Ba2TiPtO6 (Fm-3m, cubic); GGA-PBEsol (remark: doubtful); CBM effective mass: 0.40 m0
LuAlTa2O8 (Cmmm); RS-DDH; calculated minimum direct band gap: 4.448 eV
In3Ga2P2Sb3 (R3m, rhombohedral), ε = +1% along [0001], all other strain components zero; SevenNet-l3i5 (machine-learned potential); lowest zone-centre optic mode frequency (negative when imaginary): 26.28 cm-1
sodium tetrachloroindate (I-4, tetragonal); r²SCAN; formation enthalpy: -1.6 eV/atom
ReO3-type calcium hexafluorozirconate, +1.6% equibiaxial strain in (001); r²SCAN; static relative permittivity: 6
HgSn4SeTe4 (I4mm, tetragonal); HSE; formation enthalpy: -0.2 eV/atom
In2GaP3 (P3m1, trigonal), -2.25% equibiaxial strain in (0001); GGA-PBEsol; atomic volume: 23 Å³/atom
L12 Mn3Ge (Pm-3m), +2% biaxial strain in the (001) plane, other dimensions held; LAK; near-Fermi-level density of states (DOS, window half-width ≈ 0.2 eV): 0.960 states/eV per atom; ⟨v_F⟩: 3.792 10⁵ m/s; degree of spin polarisation around E_F: -62.80 %; highest spin moment of any atom: 3.988 Bohr magnetons; vs expt.: unstrained Mn3Ge (Pm-3m): ordered moment 0.87 μB (powder, for Mn, saturation magnetisation per Mn)
Pd5Sn (R32); MACE-MPA-0 (machine-learned potential); atomic volume: 16 Å³/atom
BSi2P (I-42d), +2.4% uniaxial strain along [100], other dimensions held; DFT-LDA; calculated energy band gap: 0.2 eV
Au4Cu2Ga (I4/mmm, tetragonal); HSEsol; near-Fermi-level density of states (DOS, window half-width ≈ 0.2 eV): 0.231 states/eV per atom
K2AgSbO4 (I-4, tetragonal), -2% equibiaxial strain in (001); r²SCAN; unit-cell edge length a: 6.216 angstrom; cell parameter along the c axis: 7.509 angstrom; crystal density: 4.256 g/cm³; mean nearest-neighbor separation: 2.166 angstrom; smallest first-neighbour distance of antimony: 1.888 angstrom; longest Sb–neighbour distance in the first coordination sphere: 1.888 angstrom
γ-germanium nitride, uniaxial strain ∥ [001]: -1%; HSE; lowest zone-centre optic mode frequency (negative when imaginary): 152.9 cm-1
Rb2YScSe3S (Pm, monoclinic); r²SCAN; harmonic average of the effective mass of holes over crystal directions: 0.483 m0; frequency of the highest optical mode at Γ in the computed cell: 265.5 cm-1; Rb2YScSe4–Rb2YScS4 mixing energy (P2/m endmembers as reference): 1.455 meV per atom
LiSrCuCl6 (P312, trigonal); r²SCAN; atomic volume: 24 Å³/atom
LiSbAs2 (I-42d, tetragonal); HISS; calculated energy band gap: 1.6 eV
Li4Mg3ZnAs4 (P-43m, cubic); PET-MAD-S 1.6 (machine-learned potential); B_0: 52 GPa
Cu3AuAg (C2/c); r²SCAN; mean separation ⟨d⟩ between gold and its 12 closest neighbors: 2.704 angstrom; mean separation ⟨d⟩ between copper and its 12 closest neighbors: 2.699 angstrom
TaTi2SiC4 (P3m1, trigonal), at 4.5 GPa; HSE12s; calculated energy band gap: 0.0 eV
TaPd2Al (Cmmm); r²SCAN; crystal density: 11.60 g/cm³; mean nearest-neighbor separation: 2.661 angstrom; mean separation ⟨d⟩ between tantalum and its 12 closest neighbors: 2.872 angstrom
Pb4ZnSe2Te3 (R3m, rhombohedral), at the lattice parameters of Pb4CdSe2Te3; r²SCAN; lowest zone-centre optic mode frequency (negative when imaginary): -32.21 cm-1
KCuS (Cmcm); r²SCAN; harmonic average of the effective mass of holes over crystal directions: 0.324 m0
PtAgCuAl3 (Pmm2, orthorhombic); PET-OMAD-S (machine-learned potential); formation enthalpy: -0.3 eV/atom
CdHg3S2Te2 (Amm2); PET-OMAD-S (machine-learned potential) (remark: without LO-TO splitting); maximum zone-center phonon frequency (no LO-TO splitting): 243 cm-1